First-principles data

- Ag6ZnTl in P4/mmm: PET-OMAD-S (machine-learned potential) ΔEf 0.03 eV per atom
- Mg2SnGeO6 in R3, #146: r2SCAN+D3(BJ) (remark: doubtful: it includes the strain energy of another functional's geometry) ΔEf -2.43 eV per atom
- BiGe2SbTe5 in P3m1, #156: DFT (LDA) (remark: doubtful: it includes the strain energy of another functional's geometry) ΔEf -0.11 eV per atom
- Zn3GeO4 in R3m, #160: DFT (PBE) (remark: doubtful: it includes the strain energy of another functional's geometry) ΔEf -1.23 eV per atom
- Cr7Zn6Ge2 (chromium zinc germanide) in Fd-3m, #227: DFT (PBE) ΔEf 0.19 eV per atom
- B11 TiAg in P4/nmm: MACE-MPA-0 (machine-learned potential) ΔEf -0.04 eV per atom; vs observed: formation enthalpy -3.199 kJ/mol (powder, direct synthesis calorimetry)
- In4CN3 in Pm-3m, #221: MACE-MPA-0 (machine-learned potential) ΔEf 0.53 eV per atom
- L12 Pd3Fe in Pm-3m: DFT (PBE) ΔEf -0.10 eV per atom; vs observed: formation enthalpy -63.99 kJ/mol (high-temperature direct synthesis calorimetry)
- HfSeTe, sheet: PET-OMat-S (machine-learned potential) ΔEf -1.09 eV per atom
- GaInAsSb in P3m1, #156: DFT (r2SCAN) (remark: doubtful: it includes the strain energy of another functional's geometry) ΔEf -0.31 eV per atom
- InGaPAs in P3m1: DFT (PBEsol) ΔEf -0.21 eV per atom
- GdCr6Ga6 in Immm: PBE+U ΔEf -0.10 eV per atom
- alpha-CdSO4 in Pmn21: PW91 (remark: doubtful: it includes the strain energy of another functional's geometry) ΔEf -1.41 eV per atom; vs observed: formation enthalpy -933.2 kJ/mol (powder, standard thermochemical table)
- L12 Fe3Ni in Pm-3m: DFT (PBE) ΔEf 0.05 eV per atom
- Hg2AsCl in P3m1, #156: MACE-MPA-0 (machine-learned potential) ΔEf -0.20 eV per atom
- HfSi3C4 in R3m, #160: PET-OMAD-S+D3(BJ) (machine-learned potential) ΔEf -0.12 eV per atom